Calculated properties

[DFT-r2SCAN] Ce2YMn4Sn4 (Immm) (remark: doubtful): D(E) averaged from about 0.4 eV below to about 0.4 eV above EF = 0.959 states/eV per atom, spin polarization near EF = -59.90 %, largest local spin magnetic moment μ_spin = 3.662 μ_B
[BEEF-vdW] tetragonal AuCd4 (I4/m, #87): D(E) averaged from about 0.2 eV below to about 0.2 eV above EF = 0.391 states/eV per atom
[PBEsol+SOC] ilmenite NiTiO3 (R-3), at 12 GPa: computed Eg = 0.74 eV
[DFT-PBEsol] orthorhombic Mn2RuPd6 (Fmmm, #69) (remark: doubtful): V/N = 14.1 Å^3/atom
[DFT-HSE06] orthorhombic Ir2Ta (Pnma, #62): enthalpy of formation = -0.79 eV atom⁻¹
[DFT-PBEsol] orthorhombic Sb2TeO6 (Aea2, #41): me* = 0.76 m_0
[r²SCAN+rVV10] monoclinic Ti4PtS10 (C2/m, #12), (001) in-plane biaxial strain of +3%, no out-of-plane cell relaxation: nearest-neighbor distance averaged over all atoms = 2.416 Å, minimum first-shell distance around Ti = 2.409 Å, maximum first-shell bond length around titanium = 2.468 Å
[DFT-HSE06] orthorhombic In3GaN3Sb (Amm2, #38) (remark: without LO-TO splitting): highest-frequency Γ mode without LO–TO splitting = 547 1/cm
[DFT-PBEsol] Y3Au2Al7 (R-3m): D(E) averaged from about 0.4 eV below to about 0.4 eV above EF = 0.380 states/eV per atom
[DFT-PBEsol] cubic TaCo2 (Fd-3m, #227), (001) in-plane biaxial strain of +1.5%: V/N = 12.4 Å^3/atom; vs experimental value: unstrained TaCo2 (Fd-3m): volume = 12.59 Å³/atom (diffraction)
[DFT-PBEsol] Ti5Pt4Au (P4/mmm): elastic stiffness c33 = 332.6 GPa, elastic stiffness c44 = 113.6 GPa, Hill-averaged Poisson ratio = 0.319, aggregate compressional wave velocity VP = 4.894 km/s, polycrystalline shear wave velocity = 2.524 km/s, θD from elastic constants = 339.6 K
[PBEsol+SOC] tetragonal VMnAl2 (P4/mmm, #123): D(E) averaged from about 0.2 eV below to about 0.2 eV above EF = 0.716 states/eV per atom, largest local spin magnetic moment μ_spin = 2.255 μ_B, magnitude of the largest atomic orbital magnetic moment = 0.024 μ_B